HSE06 run on Au2CdSiSe4 (No. 121) finished: computed smallest direct gap = 0.455 eV, reciprocal of the direction-averaged inverse hole effective mass = 0.148 m0
HSE06 run on AgAlS2 (silver aluminum sulfide) (No. 39) (remark: doubtful: it includes the strain energy of another functional's geometry) finished: ΔE vs. I-42d order = 73.21 meV atom⁻¹
HSE06+D3 run on Hf2SnS5Se (No. 156) finished: cell volume per atom = 23.4 Å³ per atom
WC run on Ir7Pt (Fmm2) finished: density of states within about 0.2 eV of the Fermi energy = 1.238 states/eV per atom
PBEsol run on Mo-Cu-Al compound MoCuAl2 (No. 123), ε_biax = -2.4% in the (100) plane finished: power reflection coefficient at 589 nm = 47.72 %, real part of the complex refractive index at 589 nm = 3.257, optical extinction coefficient at a wavelength of 589 nm = 2.608, real part of the complex refractive index at 193 nm = 2.162, optical extinction coefficient at a wavelength of 193 nm = 2.617
PBEsol run on Ta-V-Ni compound TaV3Ni4 (No. 25), lattice fixed to that of TaV3Pd4 finished: density of states within about 0.2 eV of the Fermi energy = 0.918 states/eV per atom
PBEsol run on Y2Zr2BiSb (yttrium zirconium bismuth antimonide) (No. 107) finished: cell volume per atom = 25.0 Å³ per atom
HSE06 run on SrTiH4 (strontium titanium hydride) (No. 166), external pressure of 4 GPa finished: lowest optical phonon frequency at Γ (imaginary shown as negative) = 135.3 cm-1
AM05 run on Nb-Pd compound Nb6Pd7 (No. 166) finished: density of states within about 0.4 eV of the Fermi energy = 1.071 states/eV per atom
vdW-DF3-opt2 run on Ag-Cu compound Ag7Cu (No. 12) (remark: doubtful: it includes the strain energy of another functional's geometry) finished: energy difference ΔE with respect to the P4/mmm phase = 11.92 meV atom⁻¹
HSE12s run on RbSc2TlSe4 (rubidium scandium thallium selenide) (No. 187) finished: me* = 0.81 m0
HSE06+D3(BJ) run on C22H18N2O2S4 (No. 14), external pressure of 2 GPa (remark: doubtful: the cell isn't fully relaxed) finished: computed smallest direct gap = 2.042 eV
HSE06 run on cotunnite (PbCl2) finished: computed smallest direct gap = 4.997 eV [experimental value: band gap = 4.88 eV (orthorhombic, 298 K)]
HSE12s run on urea (CH4N2O) (P-421m) finished: computed smallest direct gap = 6.818 eV, reciprocal of the direction-averaged inverse hole effective mass = 4.616 m0 [experimental value: optical gap = 6.18 eV (optical data)]
HSE06 run on Mn2SnSe4 (manganese tin selenide) (No. 121) finished: total magnetic moment per atom = 0.00 μ_B/atom
rev-vdW-DF2 run on Al6TeSe2S3 (No. 156) finished: cell volume per atom = 24.4 Å³ per atom
PBEsol run on ZnBi2O6 (zinc bismuth oxide) (No. 58) (remark: doubtful: two programs disagree under PBEsol) finished: median energy of optical transitions = 2.318 eV
PBEsol run on Al3B3Sb4As2 (P3m1) (remark: without LO-TO splitting) finished: ω_max(Γ) = 594 cm-1
r2SCAN run on Pd-Ni-Ag-In compound Pd4NiAgIn6 (No. 139) finished: formation energy from the elements = -0.37 eV atom⁻¹
PBEsol+U run on O3-LiCrO2, ferromagnetic (10-11) planes stacked antiferromagnetically finished: computed band gap = 3.27 eV
r2SCAN run on Ti2CdI4 (C2/m) finished: Hill shear modulus = 7.14 GPa, E_Hill = 17.71 GPa, Poisson's ratio νH in the Hill approximation = 0.241, aggregate compressional wave velocity VP = 2.090 km/s, transverse wave speed cT in a polycrystalline solid = 1.221 km/s, Debye temperature (elastic) = 122.7 K
PET-OMat-S (machine-learned potential) run on Cd-Sc-Pd-Ni compound CdScPdNi (No. 215) finished: Hill shear modulus = 23.24 GPa, E_Hill = 64.95 GPa, highest phonon frequency at q = 0 for the cell used in the calculation = 270.5 cm-1, ΔE vs. F-43m order = 19.89 meV atom⁻¹, Poisson's ratio νH in the Hill approximation = 0.398
HLE16 run on Cs2CdZnF6 (cesium cadmium zinc fluoride) (No. 225) (remark: doubtful) finished: reciprocal of the direction-averaged inverse hole effective mass = 1.557 m0
HSEsol run on Pt-Ni-Cu compound PtNi3Cu2 (No. 164) finished: total magnetic moment per atom = 0.48 μ_B/atom